Fe2Y2C3 [C2/m]; r2SCAN; magnetization M 0.00 Bohr magnetons per atom
kagome Sn2Fe3; r2SCAN; magnetization M 1.47 Bohr magnetons per atom [observed: net moment = 1.18 μB/atom (roughly, at 5 K)]
TiBaOF4 [Pbcm]; r2SCAN; magnetization M 0.00 Bohr magnetons per atom
glaserite-type tripotassium sodium diselenate; r2SCAN+rVV10; magnetization M 0.00 Bohr magnetons per atom
NaLa2C3O9F [P-6m2]; r2SCAN; magnetization M 0.00 Bohr magnetons per atom
In3CuP2S2 [P-4m2]; r2SCAN; magnetization M 0.00 Bohr magnetons per atom
Pt2PdSc4 [I4/mmm]; r2SCAN; magnetization M 0.00 Bohr magnetons per atom
Sc2MgO4 [Pnma]; r2SCAN; magnetization M 0.00 Bohr magnetons per atom
Ga6Cu3Ca2 [P-62m]; r2SCAN; magnetization M 0.00 Bohr magnetons per atom
Fe3In [Pmmn]; r2SCAN; magnetization M 2.01 Bohr magnetons per atom
Co16Ta6Si7 G phase; r2SCAN (remark: the magnetic order is undecided); magnetization M 0.00 Bohr magnetons per atom
ZnRh2Si [Fm-3m]; r2SCAN; magnetization M 0.00 Bohr magnetons per atom
Ti3O4 [I4/mmm]; r2SCAN; magnetization M 0.00 Bohr magnetons per atom
Hf2SnC MAX phase [P63/mmc]; r2SCAN+rVV10; magnetization M 0.00 Bohr magnetons per atom
ZrNiGa [P-62m]; r2SCAN; magnetization M 0.00 Bohr magnetons per atom
AlTiN2 [P4/mmm]; r2SCAN; magnetization M 0.00 Bohr magnetons per atom
In3Cd [P6_3/mmc]; r2SCAN; magnetization M 0.00 Bohr magnetons per atom
Sn3Te4 [R-3m]; r2SCAN+rVV10; magnetization M 0.00 Bohr magnetons per atom
Ge3AsP2 [C2/m]; r2SCAN+rVV10; magnetization M 0.00 Bohr magnetons per atom
Ga2SrAs2O7 [R32]; r2SCAN; magnetization M 0.00 Bohr magnetons per atom
diniobium carbide [P4_2/mnm]; r2SCAN; magnetization M 0.00 Bohr magnetons per atom
Fe2YSi2 [I4/mmm]; r2SCAN; magnetization M 1.00 Bohr magnetons per atom
FeMoP [Pnma]; PBEsol; magnetization M 0.00 Bohr magnetons per atom
Os2La5O12 [C2/m]; r2SCAN; magnetization M 0.00 Bohr magnetons per atom
AlPd2Er6 [Immm]; r2SCAN (remark: 4f moments left out); magnetization M 0.00 Bohr magnetons per atom
Fe5SiB2 [I4/mcm]; r2SCAN; magnetization M 1.41 Bohr magnetons per atom [observed: saturation moment per atom = 1.133 μB (tetragonal Cr5B3 type, ceramic, 5 K, SQUID magnetometry)]
2H-tungsten diselenide [P6_3/mmc]; r2SCAN+rVV10; magnetization M 0.00 Bohr magnetons per atom
Al3FeTm2 [P6_3/mmc]; r2SCAN (remark: 4f moments left out); magnetization M 0.00 Bohr magnetons per atom
Ga2Ti6H [P-3m1]; r2SCAN; magnetization M 0.00 Bohr magnetons per atom
FeTaSi [Pnma]; r2SCAN; magnetization M 0.00 Bohr magnetons per atom
BiSrS2F [P4/nmm]; r2SCAN+rVV10; magnetization M 0.00 Bohr magnetons per atom
Ga2Mo2C [P6_3/mmc]; r2SCAN; magnetization M 0.00 Bohr magnetons per atom